crystal & space group & case & theory & V/N [Å^3/atom] & experimental value \\
\hline
BaMgAsBr & No. 129 & +2% biaxial strain in the (110) plane & vdW-DF3-opt1 & 29 & - \\
Sc$_4$PSe$_3$ & No. 221 & - & DFT-PBEsol & 19 & - \\
HfRh$_2$Zn & No. 225 & - & r2SCAN+D3(BJ)+SOC & 15 & - \\
Hf$_2$MoSi$_6$ & No. 21 & - & SevenNet-0 (machine-learned potential) & 15 & - \\
Ga$_3$AlP$_4$ & No. 115 & - & DFT-r2SCAN & 20 & - \\
CaAs2O6 & P-31m & - & DFT-PBEsol & 12 & - \\
ZnHgS$_2$ & No. 31 & +1.5% biaxial strain in the (001) plane & DFT-r2SCAN & 24 & - \\
Na$_2$SrMgBi$_2$ & No. 115 & - & MS-B86bl & 35 & - \\
PdIn & R-3m & - & AM05 & 17 & - \\
GaAl$_3$BP$_5$ & No. 160 & -2% biaxial strain in the (0001) plane & r2SCAN+rVV10 & 18 & - \\
InGa2Zn & P4/mmm & - & WC & 19 & - \\
SrSF & C2/m & - & DFT-HSE06 & 20 & - \\
Rb2NaTiOF5 & I4mm & - & r2SCAN+D3(BJ) & 15 & - \\
BaIrO$_2$ & No. 63 & - & MACE-MPA-0 (machine-learned potential) & 17 & - \\
V$_5$Ru & No. 65 & - & DFT-HSE06 & 13 & - \\
Cs$_2$MgI$_2$Cl$_2$ & No. 139 & - & BLYP+D3(BJ) & 36 & - \\
L12 Ni$_3$Sn & - & -1.5% biaxial strain in the (001) plane & revTPSS & 12 & unstrained Ni3Sn (Pm-3m): volume 13.03 Å³/atom (diffraction) \\
LaCeNi2O6 & R32 & - & DFT-PBEsol & 11 & - \\
In$_2$AlPSb$_2$ & No. 8 & at 1 GPa & DFT (LDA) & 28 & - \\
Rb2SCl6 & Fm-3m & - & PBEsol+D3(BJ) & 25 & - \\
In2GaAlN4 & I-4 & - & PET-OMat-S (machine-learned potential) & 13 & - \\
LaSn2Sb & P4/mmm & - & MACE-MPA-0 (machine-learned potential) & 28 & - \\
Co$_8$Al$_3$C & No. 89 & - & DFT-PBEsol & 11 & - \\
stannite AZTS & - & +1% biaxial strain in the (110) plane & DFT (LDA) & 22 & - \\
MgAgAs-type TiPtGe & - & at 15 GPa & DFT-r2SCAN & 16 & - \\
Ag$_2$ZnSiO$_4$ & No. 7 & +3% biaxial strain in the (001) plane & DFT-HSE06 & 14 & unstrained Ag2ZnSiO4 (Pc): volume 12.98 Å³/atom (diffraction) \\
In$_2$Ga$_2$N$_3$As & No. 25 & - & PET-OMAD-S (machine-learned potential) & 16 & - \\
AlB2P2As & I-4m2 & +2% biaxial strain in the (001) plane & SevenNet-l3i5 (machine-learned potential) & 15 & - \\
NbZr$_4$Zn$_3$ & No. 123 & - & DFT-PBEsol & 18 & - \\
Ag2CdI4 & I-42m & - & DFT-PBEsol & 36 & - \\
Sr$_2$As$_2$O$_2$Te$_2$Se & No. 12 & - & MACE-MPA-0 (machine-learned potential) & 25 & - \\
TaV3O10 & P1 & - & DFT-r2SCAN & 11 & - \\